First-principles data

Formula  Symmetry  Theory  Remark  Result  experiment
SnMo3SiN5  P-3  r2SCAN+rVV10  -  energy of formation -0.7 eV per atom  -
vanadium(IV) selenide  Pa-3  r2SCAN+rVV10  -  largest atomic moment 2.40 μB; magnetisation 0.58 T; lead of parallel spins over the best other order 15.7 meV per magnetic atom  -
Cr2InC  P63/mmc  DFT (r2SCAN)  -  bulk modulus 121 GPa  -
ZnMnO2  P3m1  DFT (r2SCAN)  -  volume 12 Å³ per atom  -
Ga13B11  P1  the learned potential PET-MAD, at its own relaxed structure and not DFT's  -  volume in a learned potential, at its own relaxed structure 13.99 Å³ per atom; formation energy in a learned potential, at its own relaxed structures 0.187 eV per atom; energy above rivals in a learned potential, at its own relaxed structures 187 meV per atom  -
MgTiS2Cl2  P-3m1  rev-vdW-DF2  -  energy of formation -1.7 eV per atom  -
alpha-PbCl2-type manganous fluoride  -  r2SCAN+U  -  computed least direct gap 4.33 eV  MnF2 (rutile, P42/mnm): band gap 9.0 eV
CaMnHf2Se6  I41/amd  DFT (r2SCAN)  -  largest atomic moment 4.30 μB; magnetisation 0.00 T; lead of parallel spins over the best other order -4 meV per magnetic atom  -
LiTi2Te4  R-3m  r2SCAN+rVV10  the magnetic order is undecided  net moment 0.1 μB per atom  -
U2TiC2  Cmce  DFT (r2SCAN)  -  net moment 0.0 μB per atom  -
LaBiOS2  P4/nmm  hybrid DFT (HSE06)  -  computed band gap 1.2 eV  band gap 1.0 eV (tetragonal layered, CeOBiS2 type, powder, diffuse reflectance)
C28H26O4N8S14  P-1  G₀W₀@r2SCAN  -  computed excess of the least direct gap over the band gap by G0W0, before the exciton 0.31 eV  -
MnFe8  I4/mmm  r2SCAN+DMFT at 600 K with a fixed double counting  -  magnetic ions' share of the states at the poorer edge of the gap by DMFT, taken as 0 if there is no gap or a wide band sets it 0.00 %; mean lasting moment of the Mn atoms by DMFT 2.38 μB  -
Mn5O8  R-3  hybrid DFT (HSE06)  -  volume 11 Å³ per atom  Mn5O8 (C2/m): volume 10.42 Å³/atom (diffraction)
MnTaNb2S6  P63/mcm  r2SCAN+rVV10  -  largest atomic moment 4.08 μB; magnetisation 0.28 T; size of the spin polarisation at Fermi level 51 %; lead of parallel spins over the best other order 13 meV per magnetic atom  -
CaMnZnP2  P3m1  DFT (r2SCAN)  -  largest atomic moment 3.88 μB; magnetisation 0.00 T; lead of parallel spins over the best other order -212 meV per magnetic atom  -